Calculations on monoclinic As<sub>3</sub>Ga<sub>2</sub>In<sub>4</sub>P<sub>3</sub> (Cm, monoclinic) with DFT (LDA) yield a formation energy of -0.24 eV atom⁻¹.
Calculations on rhombohedral Al<sub>4</sub>As<sub>4</sub>GaSb (R3m, rhombohedral) ((0001) biaxial strain, ε<sub>∥</sub> = -2.4%, ε<sub>⊥</sub> = 0) with DFT-PBE yield a calculated energy gap of 0.28 eV.
With MACE-MPA-0 (machine-learned potential), we obtain for rhombohedral AlN<sub>2</sub>Sc (R-3m, rhombohedral) a formation energy of -1.55 eV atom⁻¹.
Calculations on zeta phase FeZn<sub>13</sub> (under biaxial strain of +0.8% in the (001) plane) with PET-OMAD-S (machine-learned potential) yield a mean atomic volume of 13.9 Å3/atom. Measurements on unstrained FeZn13 (C2/m) find a volume of 14.66 Å³/atom (293 K, diffraction).
With PBE+D3(BJ), we obtain for HfZrO4 (P-3m1) a unit-cell edge length a of 3.246 Å, a unit-cell edge length c of 18.42 Å, a crystallographic density D<sub>x</sub> of 6.591 g/cm^3, a mean nearest-neighbour (NN) spacing of 2.108 Å, a smallest first-neighbour distance of zirconium of 2.112 Å and a largest Zr–ligand distance in the first coordination shell of 2.113 Å.
Calculations on orthorhombic Pb<sub>7</sub>S<sub>4</sub>Se<sub>4</sub>Sn (Cmmm, orthorhombic) with PET-MAD-S 1.6 (machine-learned potential) yield a formation energy of -0.65 eV atom⁻¹.
With PET-MAD-S 1.6+D3(BJ) (machine-learned potential), we obtain for orthorhombic B<sub>4</sub>NP<sub>3</sub> (Pmm2, orthorhombic) an incompressibility of 191 GPa.
Calculations on tetragonal barium titanate (under biaxial strain of -1.5% in the (100) plane) with rigid-ion Morse (force field) (remark: doubtful; without LO-TO splitting) yield a highest phonon wavenumber at q = 0 (without LO–TO splitting) of 662 cm⁻¹. Measurements on unstrained BaTiO3 (P4mm) find a highest zone-centre phonon of 515 cm⁻¹ (single crystal, Raman).
Calculations on wurtzite GaP (P63mc) (+2.4% uniaxial strain along [11-20]) with GW (G₀W₀@LDA) yield a calculated energy gap of 1.82 eV. In experiments on GaP (P63mc), the band gap is 2.19 eV (nanostructure, film, 10 K, photoluminescence excitation).
With DFT (r2SCAN), we obtain for a sheet of LaI2 an electronic density of states near the Fermi level (within about 0.2 eV) of 0.374 states/eV per atom.
With DFT-PBEsol, we obtain for orthorhombic Al<sub>4</sub>As<sub>3</sub>P (Amm2, orthorhombic) (under biaxial strain of -0.8% in the (001) plane) a largest Al–ligand distance in the first coordination shell of 2.458 Å and a strain perpendicular to the (001) plane of 0.804 %.
Calculations on Mg10TlIn (C2) (-3.6% biaxial strain in the (001) plane) with DFT-PBE yield an electronic density of states near the Fermi level (within about 0.4 eV) of 0.395 states/eV per atom and a half-trace of the in-plane stress tensor (compression negative) of -1.784 GPa.